Computed values

Sc2TiIn (space group P4/mmm), same cell size and shape as Sc2ZrIn by MS0 -> computed band gap 0.00 eV
AgNCO (space group Cmcm), P = 2 GPa by HSE06+D3 (remark: doubtful: it relaxed to a cell whose proportions differ from the given one's by over 8%) -> computed band gap 3.26 eV [experiment: AgNCO (Cmcm) at ambient pressure: optical gap = 4.0 eV (optical)]
Ba2AuCuBi2 (space group P-6m2), P = 6 GPa by DFT-LDA -> computed band gap 0.00 eV
C2N4O4S3 (space group C2/c) by HSE06+D3(BJ) -> computed band gap 2.81 eV
Na4SrCS (space group P-6m2) by r2SCAN meta-GGA -> computed band gap 0.00 eV
HfMnAu6 (space group C2/m), uniaxial [010] strain of +3.6% by optB88-vdW -> computed band gap 0.00 eV
Ba2SnTiO6 (space group Fm-3m), uniaxial [110] strain of -3% by GW (G0W0 from PBE) -> computed band gap 4.84 eV
TlVF8 (space group Amm2), +1% uniaxial strain along [001] by r2SCAN meta-GGA -> computed band gap 2.05 eV
Mn2C (space group P63/mmc), same cell size and shape as Mn2N by HISS -> computed band gap 0.00 eV
Ag3P11 (space group Cm), -1.5% biaxial strain in the (001) plane by HSE06 hybrid DFT -> computed band gap 1.45 eV
KTiTe2 (space group R3m), on the lattice of KZrTe2 by HSE06 hybrid DFT (remark: doubtful) -> computed band gap 1.18 eV
Hf3TiBi2As2 (space group P-3m1), P-3m1 configuration, 0% heteroatomic pairs by WC -> computed band gap 0.00 eV
Ba2SnTe3 (space group C2/c), -0.75% biaxial strain parallel to (001) by GLLB-SC -> computed band gap 2.83 eV
Ge4Sb2S7 (space group R-3m), -1% uniaxial strain along [1-100] by r2SCAN+rVV10 -> computed band gap 0.39 eV
TiB (space group Pnma), -2.4% biaxial strain in the (010) plane by DFT (PBEsol) -> computed band gap 0.00 eV [experiment: unstrained TiB (Pnma): band gap = 0 eV (a metal, no gap)]
ScGaAl2N4 (space group Cmmm), P = 6 GPa by HLE17 -> computed band gap 2.53 eV
MgTiF6 (space group Fm-3m) by HSE06 hybrid DFT -> computed band gap 6.77 eV
K4Ca4AsP3 (space group Pmm2) by r2SCAN meta-GGA -> computed band gap 2.10 eV
C8H10 (space group P21/c), P = 2 GPa by DFT-LDA -> computed band gap 4.04 eV
CH4N2Se (space group P4/nmm), P = 1 GPa by PBEsol+D3(BJ) -> computed band gap 3.69 eV
SOI2 (space group P21/m), same cell size and shape as SOBr2 by HSE06+D3(BJ) -> computed band gap 1.53 eV
B2AsBi (space group R3m), uniaxial [11-20] strain of -1% by HSE06 hybrid DFT -> computed band gap 0.69 eV
ordered Mg0.8Zn0.2Te (space group R3m) by mTASK -> computed band gap 2.99 eV
PtPd3Ni4 (space group I4/mmm) by HSE06 hybrid DFT -> computed band gap 0.00 eV
MnPt3 (space group P63/mmc) by OFR2 -> computed band gap 0.00 eV
Ti5MoCu4 (space group P4/mmm), same cell size and shape as Ti5MoRu4 by r2SCAN meta-GGA -> computed band gap 0.00 eV
Y4Hf3Si3O18 (space group Cm), same cell size and shape as Y4Hf3Ti3O18 by HSE06 hybrid DFT -> computed band gap 5.14 eV
TaCoNiAl (space group F-43m) by HSE06 hybrid DFT -> computed band gap 0.00 eV
Mg2ZrTiN4 (space group P2/m) by HSE06 hybrid DFT -> computed band gap 1.55 eV
GeAs4STe6 (space group P-3m1), +0.5% biaxial strain in the (0001) plane by rev-vdW-DF2 -> computed band gap 0.24 eV
CaSiP2O8 (space group C2/c), uniaxial [001] strain of -3.6% by HSE06 hybrid DFT -> computed band gap 7.80 eV
TaPt6Sn (space group P4/mmm), (001) plane strained biaxially by -4.5%, remaining dimensions unchanged by LAK -> computed band gap 0.00 eV